Computed values

* HgZnSe2 (space group P3m1), (11-20)-oriented surface, film 4.1 angstroms in thickness: DFT-LDA ionization energy 6.06 eV
* Pb3ZrTi2O9 (space group Pmm2): HSE06 hybrid DFT calculated width of the largest electronic gap close to EF 3.521 eV, calculated HOMO-LUMO energy gap ΔEHL 3.521 eV
* Si2Ge3C7 (space group Cm): GGA-PBEsol atomic volume 11.5 Å³ per atom
* orthorhombic SnS (space group Pnma), freestanding sheet, 3-layer: HSE06 hybrid DFT ionization energy 4.92 eV [experimental value: SnS (Pnma): ionisation energy 4.71 eV (single crystal, 300 K, XPS)]
* Si3GeCSn (space group P1): GGA-PBEsol (remark: doubtful: the gap is so narrow that the bands may be inverted) average electron effective mass 0.22 m_0
* wurtzite AlAs (space group P63mc), point defect Te_As, 1-in-24 replacement: DFT-LDA (remark: doubtful: it includes the strain energy of another functional's geometry) substitution energy E_sub 1.29 eV
* magnesite (MgCO3) (space group R-3c), neutral C interstitial, 30-atom cell, from the pure elements: optB88-vdW (remark: doubtful: it includes the strain energy of another functional's geometry) E_f 5.84 eV
* Zn2SSe (space group P3m1), (11-20)-oriented surface, film 5.8 angstroms in thickness: BLYP+D3 electron affinity 2.85 eV
* 1T-HfSe2 (space group P-3m1), Bi substituting for Se, 1 in 18: DFT-LDA (remark: doubtful: it includes the strain energy of another functional's geometry) substitution energy E_sub 2.61 eV
* TiSiO4 (space group F-43m), point defect Ti_i×, vs. pure elements, 24 atoms/cell: GGA-PBEsol (remark: doubtful) E_f 3.02 eV
* Li5AgCl6 (space group C2/m), point defect Va_Li× (site 1 of 3), cell size N_atoms = 24: RPBE+D3 calculated width of the largest electronic gap close to EF 4.141 eV, calculated HOMO-LUMO energy gap ΔEHL 0.000 eV
* Si5Ge3Sn2 (space group Cm): r2SCAN meta-GGA calculated HOMO-LUMO energy gap ΔEHL 0.000 eV
* WMoSi4 (space group Pmmn), (010)-oriented surface, film 11.8 angstroms in thickness: PET-OMat-S (machine-learned potential) surface energy σ 2.19 J m-2
* NaOH (space group Pbcm), point defect Va_H×, vs. pure elements, 24 atoms/cell: GGA-PBEsol E_f 2.94 eV
* WMoSe2S2 (space group P3m1), point defect Va_Se× (site 3 of 4), cell size N_atoms = 36: optB88-vdW calculated width of the largest electronic gap close to EF 0.433 eV, calculated HOMO-LUMO energy gap ΔEHL 0.433 eV [experimental value: WMoSe2S2 (alloy, P63/mmc): optical gap 1.74 eV (nanostructure, UV-Vis absorbance)]
* Al2NP (space group R-3m), point defect C_N, 1-in-7 replacement: r2SCAN meta-GGA cell parameter a 3.136 Å, c 16.59 Å, ⟨dNN⟩ (dopant site, 6-fold coordination) 2.109 Å, atomic volume change ΔΩ/Ω0 -0.147 %
* Ga4TeSe3 (space group P3m1), neutral Ga-on-Te antisite, 32-atom cell: PBE+D3(BJ) (remark: doubtful: the moment doesn't fit the electron count, so bands are partly filled on this k-mesh) total spin magnetic moment of the cell 0.894 μB, maximum site-projected spin moment 0.069 μB
* zinc-blende GeC (space group F-43m): r2SCAN meta-GGA incompressibility 190 GPa
* WMoO6 (space group Pm): vdW-DF-C09 atomic volume 12.3 Å³ per atom
* LiAgCl2 (space group Pmmn): PET-MAD-S 1.6 (machine-learned potential) Hill shear modulus 14.15 GPa, E_VRH 37.85 GPa, max. Γ phonon freq. (computed cell) 275.0 cm-1, isotropic Poisson ratio (VRH) 0.338, longitudinal wave speed cL in a polycrystal 3.812 km s⁻¹, isotropic aggregate VS 1.887 km s⁻¹
* MnV (space group Pm-3m), (110) surface, 10.1 Å film: GGA-PBE (remark: doubtful: it includes the strain energy of another functional's geometry) surface energy σ 3.13 J m-2
* Fe2CoNi (space group Cm), (010)-oriented surface, film 5.0 angstroms in thickness: GGA-PBE N(E) within ~0.2 eV of EF 1.101 states/eV per atom, DOS spin polarization near EF -70.09 %, maximum site-projected spin moment 2.914 μB
* Li4NaF5 (space group I4/mmm), point defect Zn_Li (site 1 of 2), 1-in-20 replacement: PBE+D3(BJ) (remark: doubtful: it includes the strain energy of another functional's geometry) substitution energy E_sub 5.17 eV
* rutile VO2: r2SCAN meta-GGA N(E) within ~0.4 eV of EF 0.449 states/eV per atom, DOS spin polarization near EF 99.21 %, maximum site-projected spin moment 1.110 μB
* GeSiO4 (space group C2221), point defect Va_Si×, cell size N_atoms = 24: r2SCAN meta-GGA average outward displacement of the defect's nearest neighbors -0.265 Å, largest displacement magnitude among host-lattice atoms 0.605 Å
* ZnCr2O4 (space group I41/amd): r²SCAN+rVV10 calculated width of the largest electronic gap close to EF 2.332 eV, calculated HOMO-LUMO energy gap ΔEHL 2.332 eV
* AlRu (space group R-3m): GGA-PBEsol cell parameter a 4.210 Å, c 5.153 Å, density 8.066 g/cc, mean distance to the closest neighbouring atom 2.576 Å, average bond length from Al to its 8 closest atoms 2.577 Å [experimental value: AlRu (CsCl type (B2), Pm-3m): density 7.87 g/cm³ (theoretical density)]
* Hf3SSe2Te3 (space group Cm), freestanding sheet, 2-layer: PBE+D3(BJ) cleavage energy Ecl 0.47 J m-2
* PtPdSe2S2 (space group Pc), freestanding sheet, 1L nanosheet: HSE06@PBE (remark: doubtful) ionization energy 6.38 eV
* GeSi2N4 (space group P21/m), point defect Va_Si× (site 1 of 2), cell size N_atoms = 28: GGA-PBE average outward displacement of the defect's nearest neighbors 0.111 Å, largest displacement magnitude among host-lattice atoms 0.136 Å
* Nb6AlGa (space group Pm-3): PET-MAD-S 1.6 (machine-learned potential) atomic volume 17.4 Å³ per atom
* GeSi2 (space group Cm): GGA-PBEsol cell parameter a 6.741 Å, lattice parameter b 11.68 Å, c 6.738 Å